DFT results

Within MACE-MPA-0 (machine-learned potential), bismuth oxyselenide [I4/mmm, No. 139] is found to have a volume of 19.1 Å³/atom. Experiment gives it a volume of 18.49 Å³/atom (diffraction). Ta2TiC3 [P-3m1, No. 164] was studied in PET-MAD-S 1.6 (machine-learned potential), where its volume equals 10.8 Å³/atom. CdSnS2 [R3m, No. 160] (-0.75% [1-100] uniaxial strain) was studied in PET-OMAD-S+D3(BJ) (machine-learned potential), where its volume equals 24.7 Å³/atom. Within GGA-PBE, W2FeB2 [P4/mbm, No. 127] is found to have a volume of 10.6 Å³/atom. ordered GaTe0.5S0.5 [P-6m2, No. 187] (-1.5% (0001) biaxial strain) was studied in PBE+D3(BJ), where its volume equals 25.1 Å³/atom. In2Ga2P3As [Pm] was studied in GGA-PBE, where its volume equals 24.2 Å³/atom. VN [P63/mmc] (-1% biaxial strain in the (0001) plane) was studied in GGA-PBE, where its volume equals 8.4 Å³/atom. When unstrained VN (Fm-3m) is measured, the volume is 8.77 Å³/atom (diffraction). In2TeSe [P-6m2] (+4.5% biaxial strain in the (0001) plane) was studied in r2SCAN+D3(BJ), where its volume equals 34.6 Å³/atom. Within PET-OMat-S+D3(BJ) (machine-learned potential), MgZnO2 [R3m] (+1% biaxial strain in the (0001) plane) is found to have a volume of 12.2 Å³/atom. Within GGA-PBE, lanthanum aluminium oxide [Imma, No. 74] is found to have a volume of 11.1 Å³/atom. In the lab, LaAlO3 (Pm-3m) shows a volume of 11.08 Å³/atom (diffraction). alpha-LiAlO2 [R-3m] was studied in r²SCAN, where its volume equals 8.0 Å³/atom. Experimentally, LiAlO2 (P41212) has a volume of 10.43 Å³/atom (345 K, diffraction). Within LDA, ZrH4 [Cmcm, No. 63] is found to have a volume of 9.2 Å³/atom. Within r2SCAN+rVV10, zinc hexafluorostannate [Pm, No. 6] (-3% (100) biaxial strain) is found to have a volume of 11.9 Å³/atom. Experimentally, unstrained ZnSnF6 (R-3) has a volume of 13.55 Å³/atom (diffraction). Within r²SCAN, TaW5N6 [Pm, No. 6] (+1.6% (001) biaxial strain) is found to have a volume of 10.5 Å³/atom. CuIn2GeO6 [P-6m2, No. 187] (+3% (11-20) biaxial strain) was studied in CHGNet 0.3.0 (machine-learned potential), where its volume equals 12.3 Å³/atom. ordered In0.5Ga0.5P [R3m, No. 160] was studied in CHGNet 0.3.0+D3(BJ) (machine-learned potential), where its volume equals 22.4 Å³/atom. MoIrGe2 [P21, No. 4] was studied in LDA, where its volume equals 14.7 Å³/atom. layered hexagonal scandium(III) nitride was studied in RPBE, where its volume equals 13.9 Å³/atom. When ScN (Fm-3m) is measured, the volume is 11.39 Å³/atom (diffraction). Within SevenNet-0 (machine-learned potential), ZrTi2GeO8 [P-1, No. 2] is found to have a volume of 11.1 Å³/atom. InGaAl2O6 [Cm] (-3% biaxial strain in the (010) plane) was studied in GGA-PBEsol, where its volume equals 10.4 Å³/atom. Pb2CdS2Se [P-3m1] was studied in GGA-PBEsol, where its volume equals 24.4 Å³/atom. BaPd2P2 [P4/mmm, No. 123] (1 GPa) was studied in GGA-PBE, where its volume equals 20.7 Å³/atom. Within PBEsol+D3, zinc-blende InP [F-43m] is found to have a volume of 25.4 Å³/atom. In experiments on it, the volume is 25.41 Å³/atom (diffraction). ordered BaHf0.5Zr0.5O3 [P4/mmm, No. 123] was studied in PBE+D3(BJ)-ATM, where its volume equals 14.8 Å³/atom.